Relaxed structures from a DFT study of K on Si's site in HfSiO4 (I41/amd)

They can include metastable forms and reference structures, such as a clean host or a free molecule. Learned potentials proposed many of the starting structures, and made any amorphous part.

A periodic cell (Hf16KO64Si15, charge -1), relaxed in HSE06:
96
Lattice="6.5812 -6.5812 5.9708 6.5812 6.5812 5.9708 -6.5812 -6.5812 5.9708" pbc="T T T"
O 1.234 -1.627 2.649
O -1.215 -1.539 2.658
Si 0.016 -1.603 3.706
Hf 3.163 1.64 3.74
O 3.309 -2.861 4.114
O 3.311 -0.436 4.139
O 0.004 -2.839 4.766
O -0.008 -0.422 4.829
Hf -0.011 -4.93 5.17
Si 3.306 -1.653 5.195
O -4.43 -4.966 5.57
O -2.062 -4.922 5.649
O 2.052 -4.942 5.615
O 4.492 -4.909 5.624
O 4.566 1.643 5.662
O 2.213 1.686 5.789
O 2.091 -1.654 6.267
O 4.497 -1.648 6.289
Hf 6.608 -1.727 6.612
Hf 6.602 5.046 6.63
Si -3.303 -4.943 6.713
Si 3.267 -4.934 6.652
Hf 0.002 -1.648 6.683
Si 3.44 1.657 6.796
O 6.647 -6.223 6.888
O 6.777 -3.614 6.859
O -0.049 -6.146 7.072
O -0.043 -3.728 7.078
O 6.611 0.442 7.123
O 6.606 2.865 7.12
O -3.313 -6.165 7.763
O 3.295 -6.116 7.771
O -3.344 -3.725 7.769
O 3.274 -3.747 7.768
O 3.392 0.432 7.834
O 3.408 2.873 7.844
Si -0.166 -4.939 8.139
Hf -3.306 -8.212 8.173
Hf 3.311 -8.234 8.19
Hf 3.301 -1.625 8.18
Si 6.611 1.656 8.188
K 5.701 -4.824 8.445
O -1.219 -8.157 8.534
O 1.222 -8.147 8.562
O 5.367 -1.789 8.63
O -1.216 -1.684 8.559
O 1.221 -1.741 8.553
O 7.815 -1.638 8.612
O -1.321 -4.93 9.235
O 1.047 -4.943 9.231
O 5.4 1.651 9.282
O 7.813 1.668 9.279
Si -0.012 -8.165 9.619
O 7.801 -4.976 9.557
Hf 2.964 -4.925 9.568
Si 0.006 -1.696 9.628
Si 6.606 -1.681 9.674
Hf 9.904 1.639 9.699
Hf 3.317 1.655 9.736
O 3.175 -2.863 10.041
O 3.305 -9.394 10.101
O 3.262 -6.962 10.073
O 9.881 -2.857 10.107
O 3.318 -0.453 10.089
O 9.896 -0.431 10.122
O -0.044 -9.403 10.612
O 0.033 -0.457 10.623
O 0.001 -6.964 10.709
O 4.773 -4.77 10.689
O -0.003 -2.897 10.713
O 6.572 -0.441 10.729
O 6.656 -2.86 10.792
Si 3.283 -1.677 11.148
Si 3.304 -8.174 11.163
Hf -0.051 -4.926 11.212
Si 9.884 -1.65 11.18
Hf 0.067 -11.509 11.28
Hf 6.852 -4.954 11.306
O 2.134 -4.915 11.549
O 4.625 -5.368 11.964
O 4.509 -8.212 12.242
O 2.103 -8.141 12.231
O 2.101 -1.678 12.242
O 4.511 -1.719 12.197
O 11.081 -1.661 12.263
O 8.675 -1.642 12.259
Hf 6.582 -1.647 12.638
Si 3.197 -4.984 12.75
O 6.623 -3.722 13.135
O 6.774 -6.18 13.175
O 3.279 -3.728 13.731
O 3.178 -6.169 13.817
Hf 3.272 -8.262 14.163
Si 6.631 -4.941 14.219
O 5.358 -4.972 15.201
O 7.855 -4.889 15.259

A periodic cell (Hf16KO64Si15, charge -2, net moment 1 μB), relaxed in HSE06 with forces of up to 0.17 eV/Å left:
96
Lattice="6.5812 -6.5812 5.9708 6.5812 6.5812 5.9708 -6.5812 -6.5812 5.9708" pbc="T T T"
O 1.21 -1.618 2.64
O -1.236 -1.559 2.692
Si 0.011 -1.617 3.722
Hf 3.106 1.644 3.749
O 3.293 -2.856 4.14
O 3.296 -0.436 4.154
O 0.001 -2.873 4.764
O 0.096 -0.483 4.876
Hf -0.01 -4.942 5.188
Si 3.305 -1.651 5.214
O -4.413 -5.055 5.551
O 2.059 -4.957 5.629
O -2.058 -4.942 5.654
O 4.504 -4.874 5.65
O 4.553 1.645 5.68
O 2.162 1.639 5.765
O 2.106 -1.677 6.304
O 4.51 -1.665 6.293
Hf 6.629 -1.69 6.581
Hf 6.588 5.066 6.648
Si -3.305 -4.948 6.714
Si 3.27 -4.944 6.679
O 7.01 -3.556 6.735
Hf 0.016 -1.654 6.691
Si 3.385 1.64 6.778
O 6.618 -6.205 6.878
O -0.046 -6.147 7.084
O -0.04 -3.734 7.09
O 6.617 0.442 7.124
O 6.605 2.867 7.132
O -3.336 -3.704 7.74
O -3.337 -6.153 7.784
O 3.306 -6.14 7.776
O 3.256 -3.754 7.792
O 3.37 0.411 7.825
O 3.358 2.855 7.839
Hf -3.325 -8.207 8.195
Hf 3.291 -8.245 8.196
Si -0.15 -4.942 8.166
Hf 3.306 -1.651 8.193
Si 6.609 1.653 8.194
K 5.771 -4.537 8.253
O -1.241 -8.136 8.536
O 1.203 -8.139 8.552
O 5.393 -1.788 8.591
O -1.215 -1.7 8.559
O 1.233 -1.743 8.583
O 7.828 -1.634 8.64
O -1.326 -4.93 9.248
O 1.063 -4.948 9.246
O 5.388 1.636 9.277
O 7.796 1.635 9.303
O 7.767 -4.951 9.535
Si -0.028 -8.153 9.606
Hf 3.039 -4.97 9.644
Si -0.001 -1.702 9.636
Si 6.599 -1.679 9.677
Hf 3.317 1.62 9.721
Hf 9.891 1.649 9.707
O 3.292 -9.451 10.131
O 3.143 -7.046 10.055
O 3.257 -2.908 10.095
O 9.876 -2.855 10.106
O 3.344 -0.491 10.083
O 9.917 -0.425 10.13
O 4.95 -5.196 10.188
O -0.085 -9.401 10.573
O 0.005 -0.459 10.626
O -0.005 -6.967 10.716
O -0.007 -2.894 10.729
O 6.553 -0.446 10.736
O 6.574 -2.862 10.79
Hf 0.085 -11.51 11.235
Si 3.292 -8.206 11.167
Hf -0.054 -4.917 11.213
Si 3.292 -1.694 11.169
Si 9.884 -1.651 11.182
Hf 6.712 -4.962 11.283
O 2.144 -4.954 11.581
O 4.707 -4.816 12.104
O 4.524 -8.171 12.216
O 2.085 -1.67 12.235
O 4.495 -1.694 12.245
O 8.664 -1.636 12.245
O 2.121 -8.109 12.259
O 11.076 -1.673 12.274
Hf 6.574 -1.655 12.645
Si 3.259 -4.922 12.763
O 6.71 -6.183 13.174
O 6.734 -3.688 13.172
O 3.204 -6.147 13.814
O 3.145 -3.706 13.817
Hf 3.278 -8.233 14.164
Si 6.621 -4.932 14.207
O 5.347 -4.934 15.198
O 7.842 -4.939 15.267

A periodic cell (Hf16KO64Si15, charge -3), relaxed in HSE06 with forces of up to 0.14 eV/Å left:
96
Lattice="6.5812 -6.5812 5.9708 6.5812 6.5812 5.9708 -6.5812 -6.5812 5.9708" pbc="T T T"
O 1.197 -1.603 2.638
O -1.246 -1.584 2.687
Si -0.001 -1.623 3.72
Hf 3.071 1.643 3.744
O 3.292 -0.438 4.15
O 3.289 -2.852 4.152
O -0.003 -2.88 4.76
O 0.092 -0.497 4.876
Hf -0.021 -4.946 5.198
Si 3.305 -1.645 5.218
O -4.418 -5.084 5.539
O 2.056 -4.956 5.631
O 4.501 -4.867 5.647
O -2.063 -4.947 5.65
O 2.145 1.621 5.733
O 4.565 1.646 5.691
O 2.107 -1.684 6.306
O 4.514 -1.657 6.29
Hf 6.637 -1.684 6.566
Hf 6.584 5.076 6.647
Si -3.313 -4.951 6.705
Si 3.27 -4.949 6.681
O 7.066 -3.538 6.685
Hf 0.021 -1.652 6.695
Si 3.36 1.633 6.755
O 6.598 -6.197 6.865
O -0.041 -6.146 7.09
O -0.033 -3.736 7.096
O 6.637 0.446 7.118
O 6.62 2.867 7.133
O 3.303 -6.162 7.748
O -3.342 -3.697 7.719
O -3.349 -6.154 7.778
O 3.266 -3.753 7.78
O 3.352 0.406 7.814
O 3.335 2.847 7.827
Hf -3.336 -8.214 8.196
Hf 3.278 -8.25 8.191
Si -0.131 -4.943 8.184
K 5.791 -4.466 8.209
Hf 3.303 -1.662 8.195
Si 6.608 1.653 8.195
O -1.25 -8.133 8.53
O 1.198 -8.118 8.552
O 1.234 -1.754 8.589
O 5.399 -1.768 8.574
O -1.216 -1.703 8.56
O 7.828 -1.638 8.646
O -1.327 -4.928 9.248
O 1.072 -4.948 9.271
O 5.373 1.633 9.264
O 7.774 1.621 9.324
O 7.752 -4.942 9.511
Si -0.036 -8.141 9.597
Si -0.002 -1.706 9.635
Hf 3.127 -4.997 9.659
Si 6.594 -1.675 9.675
Hf 3.291 1.612 9.703
Hf 9.876 1.652 9.715
O 3.132 -7.085 10.034
O 3.282 -9.475 10.142
O 4.94 -5.226 10.122
O 3.27 -2.892 10.083
O 9.872 -2.854 10.097
O 3.349 -0.487 10.079
O 9.923 -0.427 10.141
O -0.107 -9.39 10.558
O -0.003 -0.462 10.621
O -0.009 -6.964 10.717
O -0.01 -2.891 10.735
O 6.544 -0.446 10.736
O 6.55 -2.858 10.784
Hf 0.081 -11.505 11.204
Si 3.293 -8.218 11.165
Hf -0.028 -4.913 11.21
Si 3.29 -1.693 11.165
Si 9.884 -1.658 11.181
Hf 6.599 -4.977 11.265
O 2.249 -4.954 11.593
O 4.527 -8.172 12.211
O 2.078 -1.663 12.227
O 8.66 -1.632 12.237
O 2.127 -8.088 12.26
O 4.485 -1.695 12.251
O 11.075 -1.693 12.271
O 4.845 -4.773 12.423
Hf 6.574 -1.666 12.646
Si 3.342 -4.904 12.808
O 6.756 -6.207 13.182
O 6.847 -3.653 13.187
O 3.181 -6.146 13.851
O 3.059 -3.696 13.861
Hf 3.277 -8.223 14.163
Si 6.583 -4.92 14.165
O 5.345 -4.921 15.213
O 7.811 -4.947 15.259

A periodic cell (Hf16KO64Si15, charge -2, net moment 1 μB), relaxed in HSE06 with forces of up to 0.15 eV/Å left:
96
Lattice="6.5812 -6.5812 5.9708 6.5812 6.5812 5.9708 -6.5812 -6.5812 5.9708" pbc="T T T"
O 1.21 -1.621 2.638
O -1.236 -1.555 2.693
Si 0.013 -1.617 3.721
Hf 3.105 1.646 3.746
O 3.295 -2.854 4.143
O 3.295 -0.435 4.153
O 0.002 -2.874 4.762
O 0.109 -0.484 4.874
Hf -0.011 -4.943 5.184
Si 3.305 -1.648 5.215
O -4.411 -5.048 5.55
O 2.06 -4.958 5.628
O 4.504 -4.875 5.65
O -2.056 -4.943 5.655
O 4.552 1.646 5.677
O 2.161 1.638 5.765
O 2.108 -1.675 6.307
O 4.51 -1.661 6.292
Hf 6.631 -1.694 6.584
Hf 6.591 5.065 6.647
Si -3.304 -4.945 6.713
Si 3.27 -4.943 6.678
O 7.002 -3.558 6.742
Hf 0.014 -1.653 6.684
Si 3.386 1.641 6.776
O 6.629 -6.207 6.876
O -0.044 -6.146 7.083
O -0.037 -3.734 7.089
O 6.615 0.441 7.122
O 6.604 2.867 7.131
O -3.333 -3.701 7.738
O -3.34 -6.151 7.784
O 3.307 -6.137 7.777
O 3.252 -3.753 7.79
O 3.37 0.413 7.825
O 3.358 2.856 7.838
Hf -3.327 -8.205 8.192
Hf 3.292 -8.243 8.198
Si -0.148 -4.941 8.165
Hf 3.309 -1.651 8.194
Si 6.61 1.652 8.192
K 5.762 -4.552 8.256
O -1.241 -8.138 8.537
O 1.202 -8.141 8.547
O 5.394 -1.788 8.59
O -1.214 -1.702 8.555
O 1.232 -1.736 8.58
O 7.829 -1.629 8.64
O -1.324 -4.93 9.248
O 1.064 -4.949 9.246
O 5.388 1.636 9.274
O 7.797 1.63 9.301
O 7.768 -4.943 9.536
Si -0.027 -8.154 9.605
Hf 3.041 -4.969 9.648
Si -0.002 -1.701 9.633
Si 6.6 -1.678 9.676
Hf 3.319 1.622 9.723
Hf 9.891 1.652 9.702
O 3.294 -9.451 10.13
O 3.129 -7.048 10.051
O 3.261 -2.908 10.093
O 9.877 -2.852 10.105
O 3.344 -0.49 10.082
O 9.919 -0.424 10.125
O 4.947 -5.228 10.199
O -0.079 -9.401 10.574
O -0.002 -0.459 10.623
O -0.005 -6.968 10.714
O -0.006 -2.894 10.725
O 6.553 -0.445 10.735
O 6.575 -2.861 10.789
Hf 0.088 -11.51 11.239
Si 3.291 -8.205 11.164
Hf -0.053 -4.919 11.213
Si 3.295 -1.694 11.167
Si 9.885 -1.648 11.179
Hf 6.709 -4.959 11.278
O 2.143 -4.955 11.581
O 4.703 -4.743 12.092
O 4.525 -8.166 12.208
O 2.086 -1.672 12.23
O 4.495 -1.685 12.246
O 8.665 -1.631 12.244
O 2.121 -8.114 12.259
O 11.076 -1.67 12.272
Hf 6.572 -1.655 12.642
Si 3.262 -4.91 12.76
O 6.692 -6.177 13.167
O 6.744 -3.686 13.173
O 3.222 -6.143 13.802
O 3.133 -3.703 13.822
Hf 3.277 -8.228 14.157
Si 6.619 -4.93 14.206
O 5.348 -4.927 15.199
O 7.841 -4.946 15.265

A periodic cell (Hf16KO64Si15, charge +1, net moment 2 μB), relaxed in HSE06 with forces of up to 0.42 eV/Å left:
96
Lattice="6.5812 -6.5812 5.9708 6.5812 6.5812 5.9708 -6.5812 -6.5812 5.9708" pbc="T T T"
K 0.649 0.568 1.758
O 1.215 -1.739 2.635
O -1.153 -1.587 2.588
Si 0.01 -1.675 3.736
Hf 3.232 1.668 3.801
O 3.311 -2.873 4.138
O 3.292 -0.453 4.144
O -0.007 -0.421 4.748
O -0.01 -2.872 4.809
Hf 0.031 -4.943 5.23
Si 3.29 -1.659 5.223
O -4.498 -4.998 5.621
O -2.065 -4.935 5.643
O 2.118 -4.947 5.613
O 4.56 -4.939 5.655
O 4.543 1.636 5.669
O 2.13 1.646 5.797
O 4.506 -1.702 6.294
O 2.073 -1.621 6.3
Si -3.277 -4.924 6.716
Si 3.311 -4.916 6.72
Hf 6.598 -1.704 6.69
Hf 0.001 -1.62 6.734
Hf 6.564 4.619 6.686
Si 3.377 1.642 6.787
O 6.812 -3.762 6.871
O 0 -6.125 7.095
O 0.001 -3.697 7.146
O 6.581 0.348 7.139
O 6.574 2.72 7.124
O -3.361 -6.153 7.783
O 3.318 -6.131 7.802
O -3.273 -3.713 7.78
O 3.092 -3.71 7.793
O 3.385 0.423 7.845
O 3.401 2.867 7.84
O 5.375 -4.449 8.084
Hf -3.25 -8.248 8.213
Hf 3.292 -8.216 8.207
Si -0.05 -4.928 8.189
Hf 3.281 -1.652 8.218
Si 6.601 1.52 8.233
O -1.198 -8.168 8.576
O 1.235 -8.156 8.581
O 5.377 -1.728 8.6
O 7.806 -1.662 8.614
O -1.2 -1.571 8.665
O 1.21 -1.565 8.676
O -1.237 -4.964 9.274
O 1.147 -4.982 9.29
O 5.274 -4.819 9.293
O 5.405 1.609 9.309
O 7.823 1.615 9.274
O 7.875 -4.82 9.538
Si 0.016 -8.161 9.63
Hf 3.129 -4.946 9.742
Si 6.589 -1.671 9.678
Hf 3.335 1.63 9.721
Hf 9.883 1.632 9.678
Si 0 -1.576 9.754
O 3.317 -9.436 10.121
O 3.307 -7.019 10.107
O 3.252 -2.871 10.127
O 9.926 -2.838 10.126
O 3.306 -0.447 10.128
O 9.89 -0.418 10.119
O 0.016 -9.402 10.645
O 6.589 -0.436 10.743
O 0 -7.021 10.769
O -0.003 -2.879 10.756
O 6.545 -2.835 10.798
O 0.001 -0.417 10.935
Hf 0.012 -11.384 11.009
Si 3.313 -8.225 11.197
Hf -0.032 -5.011 11.158
Hf 6.73 -4.904 11.175
Si 3.272 -1.654 11.2
Si 9.893 -1.629 11.19
O 4.507 -4.947 11.544
O 2.059 -4.954 11.624
O 2.089 -8.216 12.251
O 4.521 -8.219 12.278
O 2.041 -1.652 12.274
O 4.48 -1.644 12.274
O 8.686 -1.643 12.268
O 11.112 -1.645 12.272
Hf 6.584 -1.628 12.638
Si 3.332 -4.95 12.659
O 6.604 -6.141 13.071
O 6.611 -3.684 13.094
O 3.314 -6.152 13.749
O 3.31 -3.731 13.736
Si 6.611 -4.922 14.116
Hf 3.298 -8.236 14.181
O 5.394 -4.924 15.199
O 7.822 -4.93 15.202

A periodic cell (Hf16KO64Si15, charge +3), relaxed in DD-RSH-CAM with forces of up to 0.24 eV/Å left:
96
Lattice="6.5812 -6.5812 5.9708 6.5812 6.5812 5.9708 -6.5812 -6.5812 5.9708" pbc="T T T"
K 0.955 0.843 2.383
O -1.179 -1.604 2.57
O 1.18 -1.643 2.609
Hf 3.656 1.677 3.587
Si -0.026 -1.638 3.712
O 3.275 -2.823 4.118
O 3.313 -0.401 4.096
O -0.03 -0.347 4.692
O -0.025 -2.821 4.788
Hf 0.022 -4.935 5.182
Si 3.273 -1.606 5.193
O 4.494 -4.955 5.567
O -2.095 -4.899 5.592
O 2.101 -4.93 5.604
O 4.478 1.656 5.576
O -4.579 -4.98 5.701
O 1.963 1.328 5.886
O 2.062 -1.587 6.269
O 4.483 -1.643 6.268
Si -3.281 -4.931 6.656
Si 3.314 -4.92 6.686
Hf -0.012 -1.647 6.718
Hf 6.548 -1.648 6.727
Si 3.391 1.621 6.748
Hf 6.563 4.674 6.68
O 0.059 -6.129 7.072
O 6.415 -3.933 7.122
O 0.06 -3.713 7.106
O 6.573 0.379 7.115
O 6.565 2.739 7.091
O 3.19 -3.706 7.75
O -3.215 -6.126 7.76
O 3.306 -6.129 7.765
O 5.494 -4.786 7.776
O -3.317 -3.766 7.787
O 3.359 0.436 7.808
O 3.325 2.852 7.756
Si 0.153 -4.933 8.132
Hf -3.246 -8.274 8.188
Hf 3.281 -8.206 8.183
Hf 3.27 -1.657 8.204
Si 6.575 1.558 8.206
O -1.187 -8.228 8.603
O 1.214 -8.219 8.592
O 7.761 -1.755 8.613
O 5.362 -1.671 8.594
O -1.199 -1.619 8.635
O 1.19 -1.57 8.64
O 5.388 -4.598 9.148
O -1.015 -4.947 9.246
O 1.286 -4.966 9.261
O 5.374 1.63 9.262
O 7.778 1.628 9.26
Si 0.019 -8.22 9.672
Hf 3.271 -4.913 9.654
Si 6.551 -1.689 9.691
Si -0.006 -1.605 9.727
Hf 3.311 1.641 9.688
Hf 9.841 1.642 9.694
O 3.276 -9.435 10.092
O 3.311 -7.015 10.101
O 3.242 -2.838 10.109
O 10.016 -2.84 10.062
O 3.281 -0.42 10.126
O 9.846 -0.442 10.085
O 8.376 -4.753 10.541
O 0.011 -2.879 10.747
O 6.579 -0.45 10.735
O 0.021 -9.423 10.766
O -0.002 -7.029 10.756
O 6.508 -2.857 10.809
O -0.019 -0.439 10.898
Hf -0.041 -11.453 11.024
Si 3.28 -8.229 11.176
Hf 0.076 -5.006 11.161
Si 9.899 -1.652 11.155
Si 3.268 -1.634 11.187
Hf 6.428 -4.907 11.341
O 4.43 -4.918 11.544
O 2.063 -4.943 11.6
O 8.684 -1.695 12.224
O 11.097 -1.646 12.245
O 2.066 -8.252 12.254
O 4.484 -8.235 12.264
O 4.477 -1.653 12.265
O 2.057 -1.627 12.273
Hf 6.585 -1.62 12.641
Si 3.256 -4.943 12.672
O 6.448 -6.143 13.106
O 6.568 -3.731 13.104
O 3.281 -6.143 13.737
O 3.282 -3.74 13.738
Hf 3.286 -8.202 14.162
Si 6.563 -4.941 14.163
O 7.78 -4.953 15.217
O 5.365 -4.905 15.23

A periodic cell (Hf16KO64Si15, charge +2, net moment 1 μB), relaxed in DD-RSH-CAM with forces of up to 0.19 eV/Å left:
96
Lattice="6.5812 -6.5812 5.9708 6.5812 6.5812 5.9708 -6.5812 -6.5812 5.9708" pbc="T T T"
K 0.717 0.495 1.778
O 1.216 -1.766 2.648
O -1.144 -1.602 2.585
Si 0.01 -1.684 3.735
Hf 3.253 1.663 3.808
O 3.313 -2.878 4.147
O 3.305 -0.467 4.148
O -0.02 -0.423 4.731
O -0.021 -2.865 4.816
Hf 0.007 -4.949 5.245
Si 3.292 -1.664 5.226
O 2.093 -4.966 5.611
O 4.522 -4.954 5.602
O -2.119 -4.932 5.639
O -4.588 -4.939 5.713
O 4.559 1.633 5.676
O 2.165 1.648 5.804
O 4.501 -1.685 6.305
O 2.078 -1.626 6.297
Si -3.303 -4.919 6.731
Si 3.288 -4.926 6.686
Hf -0.007 -1.645 6.722
Hf 6.579 -1.598 6.735
Hf 6.559 4.595 6.679
Si 3.402 1.645 6.795
O -0.014 -6.133 7.116
O -0.01 -3.722 7.145
O 6.583 0.375 7.143
O 6.583 2.708 7.118
O 6.475 -3.851 7.17
O -3.342 -6.151 7.785
O 3.372 -6.106 7.802
O 5.448 -4.452 7.789
O -3.285 -3.722 7.8
O 3.145 -3.716 7.758
O 3.411 2.86 7.848
O 3.389 0.44 7.856
Hf -3.238 -8.261 8.221
Hf 3.292 -8.22 8.216
Si -0.035 -4.937 8.196
Hf 3.263 -1.636 8.221
Si 6.597 1.541 8.241
O -1.179 -8.242 8.619
O 1.227 -8.211 8.626
O 5.379 -1.686 8.621
O 7.779 -1.664 8.611
O -1.199 -1.592 8.659
O 1.195 -1.586 8.665
O 5.374 -4.341 9.035
O -1.207 -4.965 9.289
O 1.176 -4.974 9.277
O 5.408 1.614 9.312
O 7.813 1.614 9.27
O 7.877 -4.862 9.553
Si 0.022 -8.22 9.685
Hf 3.165 -4.922 9.698
Si 6.587 -1.664 9.704
Si -0.005 -1.6 9.739
Hf 3.338 1.642 9.728
Hf 9.864 1.627 9.654
O 3.303 -9.427 10.129
O 3.303 -7.018 10.106
O 3.25 -2.843 10.115
O 9.904 -2.835 10.14
O 9.878 -0.431 10.108
O 3.27 -0.431 10.15
O 0.02 -9.422 10.773
O 0.004 -7.041 10.78
O -0.002 -2.882 10.752
O 6.586 -2.823 10.821
O 6.586 -0.438 10.759
Hf -0.022 -11.445 10.949
O -0.005 -0.435 10.908
Hf -0.002 -5.012 11.141
Si 3.293 -8.22 11.199
Hf 6.781 -4.91 11.198
Si 3.267 -1.644 11.207
Si 9.886 -1.626 11.196
O 4.529 -4.932 11.474
O 2.096 -4.948 11.594
O 2.073 -8.24 12.261
O 4.496 -8.218 12.277
O 2.042 -1.658 12.278
O 4.475 -1.648 12.279
O 8.699 -1.616 12.292
O 11.109 -1.649 12.262
Si 3.364 -4.949 12.619
Hf 6.59 -1.634 12.66
O 6.62 -6.148 13.064
O 6.634 -3.71 13.091
O 3.338 -6.144 13.714
O 3.343 -3.749 13.714
Si 6.626 -4.938 14.103
Hf 3.298 -8.238 14.183
O 5.412 -4.936 15.179
O 7.808 -4.936 15.213

A periodic cell (Hf16KO64Si15, charge +1), relaxed in DD-RSH-CAM with forces of up to 0.24 eV/Å left:
96
Lattice="6.5812 -6.5812 5.9708 6.5812 6.5812 5.9708 -6.5812 -6.5812 5.9708" pbc="T T T"
K 0.747 0.522 1.776
O 1.215 -1.764 2.644
O -1.15 -1.62 2.586
Si 0.009 -1.688 3.729
Hf 3.28 1.671 3.825
O 3.306 -2.867 4.145
O 3.304 -0.461 4.145
O -0.006 -0.432 4.727
O -0.023 -2.868 4.811
Hf 0.026 -4.944 5.245
Si 3.286 -1.655 5.225
O 4.504 -4.956 5.56
O -2.1 -4.922 5.633
O 2.107 -4.941 5.623
O -4.56 -4.934 5.698
O 4.564 1.635 5.685
O 2.15 1.652 5.799
O 4.492 -1.668 6.301
O 2.072 -1.619 6.292
Si -3.283 -4.912 6.727
Si 3.323 -4.909 6.7
Hf -0.004 -1.623 6.721
Hf 6.557 4.601 6.683
Hf 6.556 -1.665 6.752
Si 3.385 1.648 6.789
O 0.001 -6.127 7.115
O 6.386 -3.876 7.128
O 0.001 -3.712 7.146
O 6.59 0.35 7.148
O 6.592 2.706 7.12
O -3.313 -6.146 7.779
O 3.328 -6.12 7.782
O 5.439 -4.685 7.786
O -3.262 -3.713 7.793
O 3.151 -3.696 7.761
O 3.4 2.866 7.844
O 3.374 0.442 7.854
Hf -3.236 -8.255 8.225
Hf 3.289 -8.205 8.215
Si -0.002 -4.929 8.199
Hf 3.267 -1.643 8.222
Si 6.596 1.525 8.236
O -1.181 -8.234 8.618
O 1.226 -8.21 8.625
O 5.366 -1.659 8.631
O 7.774 -1.681 8.612
O -1.202 -1.584 8.661
O 1.193 -1.572 8.665
O 5.31 -4.546 9.147
O -1.18 -4.963 9.29
O 1.202 -4.965 9.279
O 5.405 1.611 9.305
O 7.81 1.609 9.272
O 7.929 -4.836 9.534
Si 0.022 -8.215 9.683
Hf 3.248 -4.902 9.688
Si 6.579 -1.658 9.699
Si -0.006 -1.592 9.741
Hf 3.331 1.65 9.718
Hf 9.865 1.633 9.667
O 3.303 -9.422 10.131
O 3.305 -7.018 10.107
O 3.223 -2.821 10.123
O 9.92 -2.826 10.139
O 9.865 -0.428 10.109
O 3.273 -0.417 10.157
O 0.023 -9.422 10.762
O 0.004 -7.045 10.783
O 0 -2.874 10.756
O 6.582 -2.81 10.816
O 6.589 -0.432 10.759
O -0.005 -0.429 10.909
Hf -0.036 -11.432 10.982
Hf 0.017 -5.019 11.139
Hf 6.74 -4.896 11.109
Si 3.289 -8.214 11.201
Si 3.262 -1.631 11.211
Si 9.886 -1.622 11.196
O 4.523 -4.921 11.508
O 2.097 -4.942 11.602
O 2.07 -8.246 12.266
O 4.496 -8.211 12.277
O 2.043 -1.641 12.287
O 4.474 -1.642 12.28
O 8.695 -1.624 12.285
O 11.109 -1.642 12.262
Si 3.352 -4.943 12.633
Hf 6.592 -1.638 12.66
O 6.609 -6.141 13.056
O 6.624 -3.701 13.082
O 3.327 -6.142 13.723
O 3.328 -3.74 13.725
Si 6.622 -4.93 14.096
Hf 3.295 -8.234 14.185
O 5.409 -4.927 15.18
O 7.803 -4.927 15.214

A periodic cell (Hf16KO64Si15, net moment 1 μB), relaxed in DD-RSH-CAM with forces of up to 0.16 eV/Å left:
96
Lattice="6.5812 -6.5812 5.9708 6.5812 6.5812 5.9708 -6.5812 -6.5812 5.9708" pbc="T T T"
K 0.85 0.607 1.651
O 1.205 -1.699 2.635
O -1.158 -1.589 2.596
Si 0.008 -1.663 3.732
Hf 3.241 1.672 3.813
O 3.314 -2.85 4.139
O 3.288 -0.452 4.147
O -0.001 -2.865 4.791
O 0 -0.448 4.779
Hf 0.056 -4.935 5.22
Si 3.288 -1.65 5.226
O -4.442 -4.973 5.619
O 4.528 -4.975 5.625
O -2.032 -4.905 5.63
O 2.132 -4.903 5.631
O 4.53 1.645 5.675
O 2.131 1.648 5.798
O 4.495 -1.672 6.289
O 2.083 -1.633 6.307
Si -3.223 -4.903 6.707
Si 3.336 -4.932 6.74
Hf 6.596 -1.793 6.678
Hf 0.005 -1.61 6.74
Hf 6.553 4.635 6.69
O 6.669 -3.739 6.79
Si 3.364 1.643 6.79
O 0.004 -6.103 7.095
O 0.003 -3.69 7.149
O 6.591 0.359 7.129
O 6.577 2.732 7.136
O 3.165 -6.165 7.773
O -3.269 -6.132 7.768
O -3.261 -3.707 7.776
O 3.215 -3.723 7.812
O 3.376 0.432 7.845
O 3.395 2.863 7.839
O 5.343 -5.126 8.137
Hf -3.248 -8.241 8.212
Hf 3.276 -8.205 8.207
Si -0.038 -4.913 8.192
Hf 3.297 -1.657 8.221
Si 6.607 1.515 8.223
O -1.202 -8.13 8.547
O 1.218 -8.148 8.556
O 5.376 -1.718 8.611
O 7.801 -1.687 8.616
O -1.195 -1.563 8.675
O 1.206 -1.568 8.682
O -1.223 -4.944 9.274
O 1.145 -4.936 9.293
O 5.417 1.603 9.297
O 7.819 1.61 9.275
O 5.208 -4.881 9.387
O 7.891 -4.851 9.546
Si 0.006 -8.119 9.597
Si 6.587 -1.68 9.672
Hf 3.338 1.639 9.718
Hf 9.891 1.636 9.703
Hf 3.143 -4.917 9.769
Si 0.002 -1.561 9.761
O 3.315 -9.415 10.121
O 3.294 -7.014 10.114
O 3.219 -2.842 10.139
O 9.933 -2.832 10.125
O 3.309 -0.438 10.136
O 9.868 -0.431 10.124
O -0.014 -9.364 10.57
O 0.006 -7.001 10.736
O 6.601 -0.449 10.738
O -0.012 -2.859 10.767
O 6.543 -2.834 10.789
O 0.008 -0.417 10.944
Hf 0.009 -11.308 11.043
Hf 6.705 -4.916 11.148
Si 3.312 -8.213 11.198
Hf -0.031 -5.017 11.17
Si 3.261 -1.636 11.204
Si 9.887 -1.635 11.191
O 2.059 -4.933 11.638
O 4.483 -4.923 11.594
O 2.101 -8.211 12.252
O 4.517 -8.21 12.275
O 8.682 -1.677 12.25
O 2.049 -1.634 12.286
O 4.469 -1.649 12.263
O 11.094 -1.641 12.275
Hf 6.583 -1.628 12.623
Si 3.31 -4.936 12.686
O 6.606 -6.129 13.084
O 6.604 -3.684 13.093
O 3.301 -6.137 13.763
O 3.29 -3.724 13.755
Si 6.61 -4.908 14.125
Hf 3.292 -8.225 14.179
O 5.39 -4.906 15.191
O 7.822 -4.905 15.201
